Compound & Space group & Case & experiment & Theory & Result \\
\hline
Bi12TiO20 & I23 & - & - & BEEF-vdW & formation energy from the elements -1.41 eV per atom \\
blue bronze K3Mo10O30 & - & - & - & r2SCAN+D3 & lattice parameter along the a axis 18.203 Å; b lattice parameter 7.521 Å; c lattice constant 9.879 Å; crystallographic angle β 117.92 degrees \\
Ba2ZnWO6 & Fm-3m & - & volume = 13.37 Å³/atom (diffraction) & optB86b-vdW & mean atomic volume 13.4 Å3/atom \\
antifluorite disodium telluride & - & - & formation enthalpy = -84 kcal/mol, or -1.21 eV/atom (298 K) & HSEsol & formation energy from the elements -1.04 eV per atom \\
rock-salt hafnium(IV) carbide & Fm-3m & - & a = 4.641 Å & hybrid DFT (HSE06) & lattice parameter along the a axis 4.641 Å \\
orthorhombic Ba2GdInTe5 & Cmc21 & - & - & optB88-vdW & local spin moment on Gd 6.89 Bohr magnetons \\
B2 nickel monoaluminide & Pm-3m & - & bulk modulus = 166 GPa & revTPSS & bulk elastic modulus 178 GPa \\
trigonal EuCd2P2 & P-3m1 & - & saturation moment per atom = 1.38 μB (trigonal CaAl2Si2-type, 1.8 K, magnetometry) & rVV10 & magnetic moment 1.40 μ_B/atom \\
orthorhombic gadolinium orthoaluminate & - & - & - & revPBE+D3 & high-frequency dielectric constant ε∞ 4.51 \\
alpha-TeO2 & P41212 & on the r2SCAN structure & smallest direct gap = 3.79 eV (alpha-TeO2 (paratellurite), powder, diffuse reflectance spectroscopy) & G0W0@r2SCAN & theoretical direct band gap 4.68 eV \\
monoclinic protonated trititanate & C2/m & - & - & r2SCAN0 & formation energy from the elements -2.75 eV per atom \\
rhombohedral tetraboron carbide & R-3m & - & shear modulus = 197.2 GPa (ceramic, ultrasonic velocities), Young's modulus = 448 GPa (293 K), Poisson's ratio = 0.2 (ceramic, 296 K, hot pressed, porosity <5%) & r2SCANh & effective isotropic shear modulus μ 193 GPa; Young's modulus (isotropic average) 455 GPa; ν (polycrystalline) 0.181; elastic stiffness constant C11 532 GPa; elastic stiffness constant C12 114 GPa; elastic stiffness constant C13 72.7 GPa \\
rock-salt rubidium fluoride & Fm-3m & - & electronic permittivity = 1.93 (293 K) & revPBE & high-frequency dielectric constant ε∞ 1.98 \\
colquiriite-type lithium strontium hexafluoroaluminate & - & - & a = 5.084, c = 10.21 Å (LiCaAlF6 type) & r2SCANh & lattice parameter along the a axis 5.050 Å; c lattice constant 10.278 Å \\
clausthalite (lead monoselenide) & - & - & band gap = 0.27 eV (cubic, 300 K) & r2SCANh & theoretical band gap Eg 0.99 eV \\
β-pyrochlore RbOs2O6 & - & - & - & vdW-DF3-opt2 & local spin moment on Os 0.00 Bohr magnetons \\